DFT results

Formula	Symmetry	Case	Theory	Volume per atom [Å3/atom]	measured
In3GaN4	P3m1	-	GFN1-xTB (tight binding)	16.1	-
S2 W1	P6_3/mmc, hexagonal	+1.5% biaxial strain parallel to (0001)	SevenNet-0+D3(BJ) (machine-learned potential)	17.8	unstrained S2 W1 (P63/mmc): volume 17.68 Å³/atom (diffraction)
Ga4Al2P3As3	P3m1	-0.5% uniaxial strain along [11-20]	GFN1-xTB (tight binding)	22.6	-
ordered Al0.75In0.25	I4/mmm, tetragonal	+2% biaxial strain parallel to (001)	PET-OMat-S (machine-learned potential)	19.6	-
Hf1 Nb1 O6 Pb2	P4/mmm, tetragonal	+2.4% biaxial strain parallel to (110)	DFT (PBEsol)	14.0	-
B2 C1 Si1 Zn1	Pmn2_1, orthorhombic	-	DFT (PBEsol)	12.4	-
Ge1 N4 O2 Si2 Ti1	P1, triclinic	uniaxial [010] strain of +2%	DFT (PBEsol)	13.7	-
Ag3 Cu3 Sn2	Pm, monoclinic	-0.75% biaxial strain parallel to (001)	DFT (PBEsol)	16.1	-
Hf1 Mo1 N2	P-3m1, trigonal	-	DFT-LDA	10.5	-
ordered Si0.5Sn0.5	I-4m2, tetragonal	-	DFT (PBE)	22.0	-
Pd1 Pt1 Si2 Ti2	Pmn2_1, orthorhombic	uniaxial [001] strain of +1.2%	PET-OMat-S (machine-learned potential)	15.0	-
ordered Hf0.5Ti0.5S2	P-3m1, trigonal	uniaxial [0001] strain of +1.2%	PET-MAD-S 1.6+D3(BJ) (machine-learned potential)	20.9	-
B2 C1 Li2 Y1	I4/mmm, tetragonal	-	DFT (PBEsol)	12.5	-
Ca1 Hf2 O6 Pb1	P4/mmm, tetragonal	-	r2SCAN meta-GGA	13.8	-
ordered Ta0.25Nb0.75As0.5P0.5	Pmm2, orthorhombic	-1.2% biaxial strain parallel to (001)	PET-MAD-S 1.6 (machine-learned potential)	16.5	-
Mo3 Nb1 S8	Pmm2, orthorhombic	+2.4% biaxial strain parallel to (010)	PBE+D3(BJ)	18.2	-
Nb1 S2 Se2 W1	P-6m2, hexagonal	-	GFN1-xTB (tight binding)	17.4	-
Au3In4	I4/mmm	-	DFT (PBEsol)	20.9	-
Al1 O3 Sc1	P3m1, trigonal	-	MACE-MPA-0+D3(BJ) (machine-learned potential)	11.2	Al1 O3 Sc1 (Pnma): volume 9.30 Å³/atom (293 K, diffraction)
Ni1 S3 Sb1	C2/m, monoclinic	under an applied pressure of 4.5 GPa	r²SCAN+rVV10	18.1	-
Co1 Mn1 O2	R-3m, rhombohedral	-	DFT (PBE)	10.2	-
InNaO	P4/mmm	-	r2SCAN meta-GGA	16.4	-
ordered In0.5GaAl0.5O3	Cm, monoclinic	uniaxial [100] strain of -1%	DFT (PBE)	11.4	-
N8 Si6 Sr1	Imm2, orthorhombic	uniaxial [001] strain of -3%	r2SCAN meta-GGA	11.5	unstrained N8 Si6 Sr1 (Imm2): volume 11.64 Å³/atom (diffraction)
Nb1 S6 W2	P-3m1, trigonal	under an applied pressure of 3 GPa	rev-vdW-DF2	17.2	-
Ta1 W6	C2/m, monoclinic	-2.4% biaxial strain parallel to (001)	CHGNet 0.3.0 (machine-learned potential)	16.2	-
Au1 Cu1 O2	P-3m1, trigonal	-	DFT (PBEsol)	11.1	-
C1 Ge1 Si2	Pmn2_1, orthorhombic	-	DFT (PBEsol)	14.8	-
Fe3 Mo5 Zr4	C2/m, monoclinic	-	DFT (PBE)	16.9	-
InGa3SbAs3	Pmm2	-	GFN1-xTB (tight binding)	25.3	-
cubic V3Si	-	-	DFT (PBE)	13.1	volume 13.30 Å³/atom (diffraction)
Si4 W3 Zr1	Pmm2, orthorhombic	uniaxial [010] strain of +0.5%	DFT (PBEsol)	15.3	-